PrPS4 (I41/acd): calculated and measured properties

Volume: calculated: r²SCAN 24.7 Å³/atom | experiment: 24.02 Å³/atom (diffraction)